Calculated properties

ordered Si0.5Sn0.5 (space group Cm), V_Si^{0} center (site 2 of 5), 30-atom cell, Sn-rich growth conditions by revPBE+D3(BJ) → defect formation energy 1.90 eV
In2B3AlAs6 (space group Cm) by PET-MAD-S 1.6 (machine-learned potential) → bulk modulus 82 GPa
NbTiS4 (space group Pmn21) by LDA → density of states within about 0.4 eV of the Fermi level 0.457 states/eV per atom
ScAlO3 (space group R-3) by rigid-ion Morse (force field) → volume 10.0 Å³ per atom [measured: ScAlO3 (Pnma): volume = 9.30 Å³/atom (293 K, diffraction)]
NbMo2 (space group Fmmm), (010) surface, 4.5 Å film by PBE → density of states within about 0.2 eV of the Fermi level 1.052 states/eV per atom
ZnMnS2 (110) (space group P4/mmm), 9.8 Å thick layer by LDA → mean distance to the nearest neighbour 2.397 Å, distance between the film's outermost nuclei 7.625 Å, shortest distance between two atoms 2.382 Å
YTaO4 (space group P21), (100) surface, 10.2 Å film by HSE06@PBE → ionization potential 7.97 eV
PtRu2 (space group Immm), Pt_Ru^{0} center, 27-atom cell, Pt-rich growth conditions by r²SCAN → defect formation energy -0.11 eV
zinc-blende ZnS (space group F-43m), (110) surface, 5.7 Å film by PBEsol → electron affinity 3.69 eV [measured: electron affinity = 3.8 eV ((110) face, photoemission ionisation energy minus band gap)]
diamond-cubic Ge (space group Fd-3m), (001) surface, 13.0 Å film, hydrogen-capped by PET-OMAD-S (machine-learned potential) → surface energy relative to the bulk and H2 molecules 0.543 J/m²
HfWS4 (space group Pmma) by LDA → density of states within about 0.4 eV of the Fermi level 0.497 states/eV per atom
SnO (space group Pmn2_1), two-dimensional (2D) nanosheet, 1-layer slab by rev-vdW-DF2 → energy of formation -1.31 eV per atom
GeSi2 (space group C2/m), H_i^{0} center, supercell of 36 atoms by LDA → calculated widest gap near the Fermi level 0.288 eV, calculated gap between filled and empty levels 0.000 eV
BiSbSe2I2 (space group P2_1/m), two-dimensional (2D) nanosheet, 1-layer slab by HSEsol → calculated band gap 1.83 eV
AgO (001) (space group I4_1/a), 4.6 Å thick layer by PBE (remark: doubtful: it includes the strain energy of another functional's geometry) → surface energy 0.87 J/m²
ordered Mg0.5Zn0.5Se (10-10) (space group P6_3mc), 7.2 Å thick layer by HSE06 → electron affinity 3.71 eV
ZrGeO4 (space group C2/m) by PBEsol → shortest distance between two atoms 1.733 Å
VTaH (010) (space group Fdd2), 4.5 Å thick layer by r2SCAN+rVV10 → density of states within about 0.2 eV of the Fermi level 0.745 states/eV per atom
Si2GeO6 (space group C222) by HSE06@PBE → calculated band gap 6.36 eV
FeSi-type RuSi (001) (space group P2_13), 9.5 Å thick layer by PBE → work function 4.60 eV
ordered Zn0.5Hg0.5Te (11-20) (space group R3m), 9.1 Å thick layer by PBE → electron affinity 4.10 eV
CdHgTe2 (space group P3m1), Ga substituting for Hg, 1 in 9 by r²SCAN → substitution energy 0.12 eV
Sn2TiSe6 (space group P-3m1), Bi_Sn center, 1/8 substitution by LDA (remark: doubtful: it includes the strain energy of another functional's geometry) → substitution energy 0.96 eV
wurtzite GaN (space group P63mc), (10-10) surface, 8.4 Å film by HSE06@PBE → ionization potential 6.52 eV [measured: GaN (P63mc): ionisation energy = 7.5 eV (p-type; sum of electron affinity and band gap)]
CoNiS2 (space group P-3m1) by MACE-MPA-0 (machine-learned potential) → volume 13.1 Å³ per atom
chalcopyrite InCuS2 (110) (space group I-42d), 7.9 Å thick layer by PBE → ionization potential 5.09 eV [measured: InCuS2 (I-42d): ionisation energy = 5.05 eV]
Zn4TeSSe2 (space group Pm) by PBEsol → hole mass (harmonic mean over directions) 0.245 m_e, shear modulus (Hill average) 27.64 GPa, Young's modulus (Hill average) 72.28 GPa, highest zone-centre vibration of the computed cell 292.4 cm⁻¹, energy of mixing from Zn2SSe and Zn2TeSe in the Pmc21 structure 24.62 meV/atom, Poisson's ratio (Hill average) 0.308
Al5BN6 (space group R3), Pb substituting for Al (site 3 of 3), 1 in 20 by PBE → net spin moment of the cell 0.943 μB, largest spin moment on one atom 0.157 μB
GaAl3Sb2As2 (space group Amm2) by r²SCAN → volume 26.0 Å³ per atom
η-Hf3N2 (space group R-3m), (11-20) surface, 11.2 Å film by PBEsol → density of states within about 0.2 eV of the Fermi level 0.461 states/eV per atom
Ge3Sb2SeS2Te3 (space group Cm) by r²SCAN → energy of formation -0.09 eV per atom
MoW2Ge2Si4 (space group Fmm2) by PET-OMAD-S (machine-learned potential) → volume 13.9 Å³ per atom